Computed values

## rhombohedral HgK$_{4}$P$_{2}$ (R$\bar{3}$m, rhombohedral)
DFT (LDA) results
remark: doubtful: it includes the strain energy of another functional's geometry
formation energy: -0.40 eV per atom

## rhombohedral BrINa$_{2}$ (R$\bar{3}$m, rhombohedral)
DFT-HSE06 results
calculated band gap: 4.35 eV

## MgZrCu4 (F-43m)
mBEEF results
volume: 14.2 Å³ per atom

## Ni3Fe (I4/mmm), on the lattice of Ni3Al
MS1 results
mean Fermi velocity: 3.231 10⁵ m/s
spin polarisation near the Fermi level: -59.90 %
largest spin moment on one atom: 3.052 μB
observed: unstrained Ni3Fe (Pm-3m): ordered moment 2.75 μB (for Fe, neutron diffraction)

## Rh6PdCu (C2/m), C2/m order with 50% unlike pairs
DFT-r2SCAN results
remark: doubtful: the average over energy may be far from the value at the Fermi level itself, and can even change the other way
density of states within about 0.4 eV of the Fermi level: 1.302 states/eV per atom

## Pd3Pt3Ge8 (P2/m)
PET-OMat-S (machine-learned potential) results
formation energy: -0.34 eV per atom

## CSe2 (Cmce), at 2 GPa
DFT (LDA) results
volume: 22.6 Å³ per atom

## triclinic C$_{28}$H$_{12}$F$_{4}$N$_{4}$O$_{2}$S$_{2}$ (P$\bar{1}$, triclinic), under an applied pressure of 4 GPa
DFT (LDA) results
remark: doubtful: the gap is so narrow that the bands may be inverted
hole mass (harmonic mean over directions): 0.774 m_e